Calculated properties

| Compound | Symmetry | Case | Theory | Remark | Formation energy [eV/atom] | lab value |
|---|---|---|---|---|---|---|
| SnSi9 | Imm2 | - | GGA-PBE | doubtful: it includes the strain energy of another functional's geometry | 0.1 | - |
| rhombohedral SrB2MnO6 | R-3, no. 148 | - | PBE+U | - | -2.7 | - |
| trigonal SnTiSi2O8 | P3, no. 143 | P3 atomic arrangement with 88% mixed pairs | MACE-MPA-0 (machine-learned potential) | - | -2.6 | - |
| tetragonal Pb2Co2Nd | P4/nmm, no. 129 | - | GGA-PBE | - | 0.0 | - |
| Ba2NbSnO6 | P4/mmm | - | GGA-PBE | - | -2.5 | - |
| Sn2Si3Ge5 | R3m | - | SevenNet-l3i5 (machine-learned potential) | - | 0.0 | - |
| cubic Au7Pt | Fm-3m, no. 225 | - | GGA-PBE | - | 0.0 | - |
| trigonal Hg6SeS2Te3 | P31m, no. 157 | - | GGA-PBE | doubtful | -0.2 | - |
| orthorhombic Sn2Cu3Ni3 | Pmm2, no. 25 | - | GGA-PBEsol | doubtful: it includes the strain energy of another functional's geometry | -0.1 | - |
| RuPt3GeSi3 | Pm | - | revPBE | doubtful: it includes the strain energy of another functional's geometry | -0.6 | - |
| monoclinic NiMnPd2O4 | P2/m, no. 10 | - | GGA-PBEsol | - | -1.0 | - |
| CdZn4SSe4 | Imm2 | - | GGA-PBE | - | -0.7 | - |
| alpha-quartz GeO2 | P3221 | - | SevenNet-l3i5+D3(BJ) (machine-learned potential) | - | -1.7 | formation enthalpy = -550 kJ/mol (298 K, thermochemical tables) |
| HfZrC2 | Fd-3m | - | GGA-PBEsol | - | -1.0 | - |
| monoclinic W3Nb2 | C2/m, no. 12 | - | MACE-MPA-0 (machine-learned potential) | - | -0.1 | - |
| monoclinic Zn5Ge3O8 | Cm, no. 8 | - | vdW-DF-C09 | doubtful: it includes the strain energy of another functional's geometry | -1.2 | - |
| monoclinic Mg3CdSe2Te2 | Pm, no. 6 | - | PET-OMAD-S (machine-learned potential) | - | -0.9 | - |
| rhombohedral Zr3La4O12 | R-3, no. 148 | - | GGA-PBEsol | - | -3.6 | - |
| tetragonal Sn2LaCsS6 | P4/mmm, no. 123 | - | GGA-PBEsol | - | -0.9 | - |
| monoclinic NiCoPt2Si4 | Pm, no. 6 | - | LDA | doubtful: it includes the strain energy of another functional's geometry | -0.7 | - |
| GePbCSn | R3m | - | MACE-MPA-0 (machine-learned potential) | doubtful: it includes the strain energy of another functional's geometry | 0.7 | - |
| rhombohedral NiBrI | R3m, no. 160 | - | GGA-PBE | doubtful: it includes the strain energy of another functional's geometry | -0.4 | - |
| tetragonal Pd3Zr2Ba2O8 | I4/mmm, no. 139 | - | GGA-PBEsol | - | -1.7 | - |
| orthorhombic InY2N3 | Immm, no. 71 | - | GGA-PBE | - | -1.0 | - |
| tetragonal SnCuO2 | P4/nmm, no. 129 | - | SCAN | doubtful: it includes the strain energy of another functional's geometry | -1.0 | - |
| InAlSe3 | Cm | - | revPBE+D3(BJ) | doubtful: it includes the strain energy of another functional's geometry | -0.6 | - |
| trigonal Cd2BaCSe | P3m1, no. 156 | - | PET-MAD-S 1.6+D3(BJ) (machine-learned potential) | - | -0.2 | - |
| orthorhombic Rh3OsB8 | Amm2, no. 38 | - | r²SCAN | - | -0.1 | - |
| monoclinic GaIn3N4 | Pm, no. 6 | - | GGA-PBE | doubtful: it includes the strain energy of another functional's geometry | 0.0 | - |
| WTeCrMoSe12 | P4 | - | GGA-PBEsol | - | 0.0 | - |
| tetragonal TiHfPb2O6 | P4/mmm, no. 123 | - | r²SCAN | - | -2.6 | - |
| trigonal NbTaN2 | P3m1, no. 156 | - | GGA-PBEsol | - | -0.9 | - |